DFT results

MgNi₄Pr in F4̄3m
functional: r²SCAN
formation energy: -0.25 eV/atom

F₂I₄W in C2/m, non-spin-polarized
functional: rev-vdW-DF2
formation energy: -0.93 eV/atom

Ag₂Sr in P6/mmm
functional: r2SCAN+rVV10
magnetic moment: 0.00 μB/atom

CuNa₂Sb in Cmcm
functional: HSE
theoretical least direct gap: 1.26 eV

ScNi in Pm-3m
functional: GGA-PBE
volume: 15.9 Å³/atom
measured: volume 15.94 Å³/atom (diffraction)

LaNi₂P₂ in I4/mmm
functional: r2SCAN+rVV10
formation energy: -1.07 eV/atom

NaGeP in R3m
functional: HSE
theoretical least direct gap: 2.14 eV

K₂PdTe in Cmcm
functional: r2SCAN+rVV10
density: 4.26 g/cm³
energy above competing phases: 105 meV/atom
cohesive energy: 3.00 eV/atom